At the DFT (r2SCAN) level, La2Al17 in R-3m shows a density of 3.50 g/cm³, an energy above competing phases of 23 meV/atom, a cohesive energy of 3.81 eV/atom and a states at Fermi level of 0.49 per eV per atom.

According to hybrid DFT (HSE06), SbI (antimony monoiodide) in C2/m has a theoretical band gap of 1.49 eV.

In experiments on Th3N4 (R-3m), the band gap is 1.7 eV. At the r2SCANh level, Th3N4 (thorium(IV) nitride) in R-3m shows a theoretical band gap of 2.41 eV.

According to DFT (r2SCAN), chalcopyrite lithium gallium telluride(110) surface has an ionization potential of 5.83 eV.

When LiGeBO4 (I-4) is measured, the volume is 9.99 Å³/atom (diffraction). At the DFT (r2SCAN) level, LiGeBO4 in I-4 shows a volume of 10.0 Å³ per atom.

According to DFT (r2SCAN), LiAgGaF5 in C2/c has an energy of formation of -2.56 eV per atom.

According to r2SCAN with spin-orbit coupling, AuInTe2 in I-42d has an inversion energy by r2SCAN (negative if inverted) of -0.51 eV.

At the DFT (r2SCAN) level, Cu2HgGeSe2S2 in C2 shows a density of 6.01 g/cm³, an energy above competing phases of 19 meV/atom and a cohesive energy of 3.22 eV/atom.

According to r2SCAN+U, NaGdCu2F8 in I422 (remark: the magnetic order is undecided) has a net moment of 0.42 μB per atom.

At the AFQMC on the volume (against r2SCAN) level, calcite-type gallium borate shows a correction by AFQMC to the volume of 0.1 %.

According to DFT (r2SCAN), Li2BaTe2(01-11) surface in P-3m1 has an ionization potential of 4.67 eV.

According to DFT-PBEsol, W2CoB2 in Immm has a net moment of 0.00 μB per atom.

At the r2SCAN+rVV10 level, the (2-1-19) surface of GeI3 in R-3 shows a surface energy of 0.13 J/m².

At the DFT (r2SCAN) level, B19 TiPd(111) surface shows a surface energy of 1.74 J/m².

According to DFT (r2SCAN), Ti5TaC6 in C2/m has a volume of 10.3 Å³ per atom.

According to DFT-PBEsol, Sm2Co2Ga in Immm (remark: 4f moments left out) has a net moment of 0.00 μB per atom.

At the r2SCAN+rVV10 level, Bi4GeTe7 in P-3m1 shows a shear modulus of 21 GPa and a Young's modulus of 51 GPa.

At the DFT (r2SCAN) level, InAl2P3 in Cc shows an energy of formation of -0.62 eV per atom.

According to DFT (r2SCAN), ilmenite-type MnSnO3 in R-3 has an energy of formation of -1.87 eV per atom.

According to DFT (r2SCAN), KAs2 in C2/m has a net moment of 0.00 μB per atom.

According to hybrid DFT (HSE06), Cu3AsO4 in I-42m has a theoretical least direct gap of 0.53 eV.

According to r2SCAN+rVV10, the (001) surface of Al2VO5 in Cmcm has a work function of 5.69 eV.

At the DFT (r2SCAN) level, half-Heusler lithium zinc antimonide shows a bulk modulus of 47 GPa.

According to DFT (r2SCAN), the (101) surface plane of FeGa3 (iron trigallide) in P4_2/mnm (nonmagnetic calculation) (remark: may be polar) has a surface energy of 1.61 J/m².

According to r2SCAN+rVV10, CuGa2AsS2 in I-4m2 has a net moment of 0.00 μB per atom.

At the DFT (r2SCAN) level, Y2MnCrO6(211) surface in P2_1/c shows a surface energy of 1.45 J/m².

At the r2SCAN+rVV10 level, chalcopyrite magnesium germanium arsenide(001) surface shows a surface energy of 0.93 J/m².

At the DFT (r2SCAN) level, Cs2B12H12 (cesium dodecahydro-closo-dodecaborate) in Fm-3 shows a theoretical band gap of 5.92 eV.

At the r2SCAN, Reuss's bound at 300 K level, ordered Sc0.25Al0.75N in Cm shows a Reuss bulk modulus at 300 K by r2SCAN of 181.0 GPa.

According to r2SCAN+DMFT at 600 K with a fixed double counting, paramagnetic, Mn2FeCoP2 in Pmc2_1 has a paramagnet's gap by DMFT of 0.0 eV, a largest instantaneous local moment along one axis by DMFT of 3.10 μB and a lasting local moment by DMFT of 2.74 μB.

According to DFT (r2SCAN), Sc6SbSe4(130) surface in Cmcm has a surface energy of 0.61 J/m².

According to r2SCAN+rVV10, Ag2MgSiTe4 in I-42m has a density of 5.25 g/cm³, an energy above competing phases of 30 meV/atom and a cohesive energy of 3.17 eV/atom.